formula & space group & case & method & remark & result & experiment \\
\hline
BaSrNi2Zn2Si2Ge2 & C222 & 1 + 1 superlattice & GGA-PBEsol & - & average DOS within approximately ±0.4 eV of the Fermi level 0.454 states/eV per atom & - \\
SiS2 & - & nanosheet & rVV10 & - & EA 5.26 eV & - \\
LiAgP2 & Cc, no. 9 & - & GGA-PBEsol & - & formation energy -0.24 eV per atom & - \\
1T-PtSe2 & P-3m1 & - & HSE06+D3(BJ) & - & average DOS within approximately ±0.4 eV of the Fermi level 0.132 states/eV per atom & - \\
YZnAsO & P4/nmm, no. 129 & - & r²SCAN+rVV10 & - & V/N 17.0 Å³ per atom & - \\
3R-NbSe2 & R3m & - & r²SCAN+D3(BJ) & - & bulk modulus 47 GPa & NbSe2 (P63/mmc): bulk modulus = 41 GPa \\
MnB & I41/amd, no. 141 & - & HSE12 & - & computed band-gap energy 0.00 eV & MnB (Pnma): band gap = 0 eV (a metal, no gap) \\
K2ScInO4 & P-6m2, no. 187 & superlattice with a 2 + 2 repeat & SevenNet-0 (machine-learned potential) & - & V/N 14.6 Å³ per atom & - \\
quaternary Heusler MnFeCoGa & F-43m & 1 + 1 superlattice & r2SCAN meta-GGA & - & formation energy -0.06 eV per atom & - \\
CuInSeS & Pmm2, no. 25 & superlattice with a 1 + 1 repeat & B1WC & - & computed band-gap energy 0.84 eV & CuInSeS (alloy, I-42d): band gap = 1.2 eV \\
Pd2Pt2CoNi & P21/m & 2 + 2 superlattice & HSE06 hybrid DFT & - & computed band-gap energy 0.00 eV & - \\
1T-TaSe2 & - & - & rev-vdW-DF2 & - & V/N 21.8 Å³ per atom & TaSe2 (P63/mmc): volume = 21.67 Å³/atom (diffraction) \\
PdAl2 & Fm-3m, no. 225 & - & TASK & - & average DOS within approximately ±0.4 eV of the Fermi level 0.346 states/eV per atom & - \\
AlGaTe3 & Pmm2, no. 25 & superlattice with a 2 + 2 repeat & HSE06 hybrid DFT & - & mean bond length at the Ga site for 4-fold coordination 2.646 Å & - \\
Ga6N3P2As & Pm, no. 6 & - & MS-PBEl & doubtful: it includes the strain energy of another functional's geometry & formation energy -0.17 eV per atom & - \\
GaNbO4 & P2/c & - & LAK & - & average electron effective mass 1.11 m_0 & - \\